Computed values

Crystal, Symmetry, Case, measured, Method, Remark, Result
orthorhombic Pb3S2Se, Immm, -, -, DFT (PBEsol), -, a-axis length 4.218 Å; lattice parameter b 5.976 Å; c 12.66 Å; crystallographic density Dx 7.959 g/cc; mean NN distance 2.954 Å
tetragonal ThGeO4, I41/amd, -, "refractive index 1.954 (at 589 nm, along c, polarizing microscope)", r2SCAN meta-GGA, -, lowest ω_opt(Γ) (< 0 if imaginary) 107.3 cm⁻¹; average high-frequency dielectric constant 3.724; isotropically averaged refractive index n(λ → ∞) 1.930; extraordinary minus ordinary refractive index 0.077
Mg2AuCu3, R-3m, -, -, EAM (force field), without LO-TO splitting, highest phonon wavenumber at q = 0 (without LO–TO splitting) 258 cm⁻¹
monoclinic Ti2CoCu, P21/m, -, -, DFT-LDA, -, mean atomic volume 13.0 Å^3/atom
VNi3Si8, Cmmm, -, -, DFT (PBE), -, density of states within about 0.4 eV of the Fermi energy 0.433 states/eV per atom
rutile-type PdF2, P42/mnm, -, -, DFT (PBEsol), "doubtful: the cells may be in different spin or electronic states, so their differences needn't come from the stated change", density of states within about 0.2 eV of the Fermi energy 0.767 states/eV per atom
ZrSi2C3, P3m1, -, -, rVV10, -, mean atomic volume 11.8 Å^3/atom
hexagonal Co6ZrSiGe5, P6mm, (0001) in-plane biaxial strain of +1.5%, -, DFT-LDA, "doubtful: the average over energy may be far from the value at the Fermi level itself, and can even change the other way", density of states within about 0.4 eV of the Fermi energy 0.728 states/eV per atom
ScGaN2, P3m1, on the lattice of InGaN2, -, HSE06 hybrid DFT, -, calculated direct band gap 2.983 eV
monoclinic Ti2ZrMoC4, C2/m, -, -, DFT (PBE), -, formation enthalpy -0.67 eV/atom
Ge3Si7, Cm, -2% biaxial strain in the (100) plane, -, DFT (PBE), -, a-axis length 13.03 Å; lattice parameter b 3.850 Å; c 9.430 Å; crystallographic density Dx 3.310 g/cc; mean NN distance 2.361 Å; smallest first-neighbour distance of germanium 2.385 Å
4H-SiC, -, -, "density 3.22 g/cm³ (4H, 298 K, from lattice parameters), a = 3.073, c = 10.05 Å (4H)", rev-vdW-DF2, -, crystallographic density Dx 3.187 g/cc; mean NN distance 1.891 Å; a-axis length 3.089 Å; c 10.12 Å; minimum nearest-neighbour distance for Si 1.890 Å
tetragonal WMoSi4, P4/mmm, "ε_[110] = +1%, uniaxial", -, PET-OMat-S (machine-learned potential), -, strain energy Es 1.676 meV atom⁻¹; uniaxial tensile stress (negative in compression) 3.936 GPa
MgGeAs2, Pna21, -, -, DFT (PBE), -, calculated direct band gap 0.849 eV
MgTl2C2, P-3m1, -, -, r2SCAN meta-GGA, -, density of states within about 0.2 eV of the Fermi energy 0.338 states/eV per atom
monoclinic InScO3, C2/m, (010) in-plane biaxial strain of +3%, -, PET-OMAD-S (machine-learned potential), -, strain energy Es 19.12 meV atom⁻¹; mean in-plane normal stress in the tension-positive convention 7.931 GPa